First-principles data

We ran DFT (LDA) on InBP$_{2}$ (space group P-4m2) and found that its elastic constant C33 is 199.7 GPa, its elastic constant C44 is 53.43 GPa, its Poisson's ratio (Hill average) is 0.293, its Vickers hardness (empirical estimate) is 7.570 GPa, its longitudinal speed of sound in a polycrystal is 6.162 km/s and its transverse speed of sound in a polycrystal is 3.332 km/s.

When Al$_{2}$NP (space group P-4m2) is calculated with PBE+D3(BJ), the elastic constant C33 is 162.0 GPa, the elastic constant C44 is 90.63 GPa, the Poisson's ratio (Hill average) is 0.277, the Vickers hardness (empirical estimate) is 9.692 GPa, the longitudinal speed of sound in a polycrystal is 8.621 km/s and the transverse speed of sound in a polycrystal is 4.790 km/s.

When MgSiN$_{2}$ (space group R3m) (on the lattice of MgGeN2) is calculated with DFT-PBEsol, the elastic constant C33 is 240.2 GPa, the elastic constant C44 is 60.07 GPa, the Poisson's ratio (Hill average) is 0.216, the longitudinal speed of sound in a polycrystal is 8.323 km/s, the transverse speed of sound in a polycrystal is 5.009 km/s and the elastic Debye temperature is 721.0 K. When unstrained MgSiN2 (Pna21) is measured, the Poisson's ratio is 0.237 (ceramic), the longitudinal speed of sound is 10.33 km/s (polycrystal), the transverse speed of sound is 5.99 km/s (polycrystal) and the Debye temperature is 900 K (polycrystal, from elastic constants).

When YGaO$_{3}$ (space group R32) is calculated with DFT-PBE, the elastic constant C33 is 206.9 GPa, the elastic constant C44 is 51.65 GPa, the Poisson's ratio (Hill average) is 0.336, the longitudinal speed of sound in a polycrystal is 6.542 km/s, the transverse speed of sound in a polycrystal is 3.253 km/s and the elastic Debye temperature is 469.5 K.